First-principles data

- cubic Cl6 Rb2 Sb1(111) surface [Fm-3m, No. 225], slab thickness = 17.5 Å: r2SCAN density of states within about 0.2 eV of the Fermi level 0.393 states/eV per atom
- monoclinic Bi4 S1 Se1 Te4 [C2/m, No. 12], 2D slab, 2 ML: PBE+D3(BJ) electron affinity 4.56 eV
- PdNiSi2 [P21/m], Pt substituting for Pd, 1 in 8: r²SCAN+rVV10+SOC (remark: doubtful: it includes the strain energy of another functional's geometry) substitution energy -0.41 eV
- monoclinic Bi1 Sb3 Se1 Te5 [Cm, No. 8], neutral Se_Sb defect (site 2 of 3), 30-atom supercell, elemental reference states: LDA formation energy 1.23 eV
- hexagonal C2 Nb1 Ta1(11-20) surface [P-6m2, No. 187], slab thickness = 6.0 Å: LDA density of states within about 0.2 eV of the Fermi level 0.458 states/eV per atom
- orthorhombic S4 Sn1 Ti1(110) surface [Imma, No. 74], slab thickness = 5.0 Å: PBE electron affinity 5.19 eV
- Ge1 Se1, S_Se defect in a sheet, site fraction 1/18: HSE06@PBE calculated widest gap near the Fermi level 1.669 eV, calculated gap between filled and empty levels 1.669 eV
- S-MgCuAl2: MACE-MPA-0 (machine-learned potential) volume 16.5 Å³ per atom [observed: volume = 16.55 Å³/atom (diffraction)]
- B1 Co1 Re1, film with its surfaces parallel to the (100) planes, approximately 8 Å thick, with Pt on the outermost Co sites: PBEsol mean distance to the nearest neighbour 2.148 Å, height between the outermost atoms 7.902 Å, distance from a replaced site to the nearest atom of the rest of the film 2.076 Å
- rhombohedral Bi2 Fe1 O6 Ru1 [R3, No. 146], Ge_Bi defect (site 2 of 2), site fraction 1/6: PBE (remark: not the ground state; doubtful) density of states within about 0.4 eV of the Fermi level 0.653 states/eV per atom, spin polarisation near the Fermi level 5.16 %, net spin moment of the cell 10.64 μB, largest spin moment on one atom 3.446 μB
- trigonal Co2 Rh1(10-10) surface [P-3m1, No. 164], slab thickness = 8.9 Å: r2SCAN density of states within about 0.2 eV of the Fermi level 0.914 states/eV per atom, spin polarisation near the Fermi level -33.19 %, largest spin moment on one atom 2.132 μB
- orthorhombic Al5 Li1 O8 [Pmna, No. 53], neutral V_Al defect (site 3 of 3), supercell of 28 atoms: PBEsol net spin moment of the cell 3 μB, largest spin moment on one atom 0.414 μB
- cubic C1 Co3 Ir1 [Pm-3m, No. 221]: PBE density 11.71 g/cm³, mean distance to the nearest neighbour 2.047 Å, lattice constant a 3.780 Å, mean distance from Co to its 2 nearest neighbours 1.890 Å, mean distance from Ir to its 2 nearest neighbours 2.673 Å
- r-BN [R3m], sheet, 1 layer: r²SCAN+rVV10 hole mass (harmonic mean over directions) 0.645 m_e
- gamma′-TaCo3(111) surface, slab thickness = 8.3 Å: PBE (remark: doubtful: it includes the strain energy of another functional's geometry) surface energy 2.79 J/m²
- monoclinic As2 Mo1(100) surface [C2/m, No. 12], slab thickness = 15.8 Å: PBEsol density of states within about 0.2 eV of the Fermi level 0.524 states/eV per atom
- MgCu2-type SrAl2 [Fd-3m, No. 227], neutral V_Sr defect, supercell of 48 atoms: r2SCAN (remark: doubtful: the average over energy may be far from the value at the Fermi level itself, and can even change the other way) density of states within about 0.4 eV of the Fermi level 0.506 states/eV per atom
- orthorhombic As5 Ga2 In3(100) surface [Imm2, No. 44], slab thickness = 6.3 Å: r2SCAN surface energy 0.65 J/m²
- Ga3SbS4 [I4/mmm], Sn substituting for Sb, 1 in 4: AM05 density of states within about 0.4 eV of the Fermi level 0.388 states/eV per atom
- AlBr3 [C2/m], sheet, 2 layers: PBEsol+D3(BJ) ionization potential 6.61 eV
- hexagonal Cu1 Zn3 [P63/mmc, No. 194]: PBEsol density of states within about 0.2 eV of the Fermi level 0.216 states/eV per atom
- Bi2Te3 [R-3m], sheet, 2 layers: PBE+D3 ionization potential 4.97 eV [observed: Bi2Te3 (R-3m): ionisation energy = 5.3 eV (photoemission threshold)]
- C54 TiSi2 [Fddd], (001) surface, 10.6 Å film: optB86b-vdW work function 3.86 eV [observed: TiSi2 (Fddd): work function = 3.95 eV]
- monoclinic Hf2 S4 Se2 Zr1 [C2/m, No. 12], 2D slab, 2 ML: r²SCAN+D3(BJ) cleavage energy 0.34 J/m²
- orthorhombic C2 Ge1 Re4 Si1 Y2 [Amm2, No. 38]: PBEsol formation energy -0.39 eV per atom
- rock-salt TiC(001) surface, slab thickness = 12.9 Å: PBE density of states within about 0.2 eV of the Fermi level 0.146 states/eV per atom
- monoclinic Ga2Se3, Si_Ga defect (site 1 of 2), Si doping level: 25%: PBE lattice constant a 6.803 Å, lattice constant b 11.89 Å, lattice constant c 6.746 Å, mean distance from the doped site to its 4 nearest neighbours 2.380 Å, change in volume per atom 2.361 %
- trigonal Cd1 Te2 Zn1(11-20) surface [P3m1, No. 156], slab thickness = 4.5 Å: PBE ionization potential 5.61 eV
- beta-SbO2 [C2/c], (001) surface, 11.7 Å film: PBEsol work function 6.36 eV
- wurtzite AlAs: PET-MAD-S 1.6 (machine-learned potential) volume 23.0 Å³ per atom [observed: AlAs (F-43m): volume = 22.67 Å³/atom (diffraction)]
- trigonal H3 I1 Sr2(11-20) surface [P-3m1, No. 164], slab thickness = 8.5 Å: PBE electron affinity 1.31 eV
- Ta2WCo9 [R-3m], (0001) surface, 12.3 Å film: PBEsol calculated band gap 0.00 eV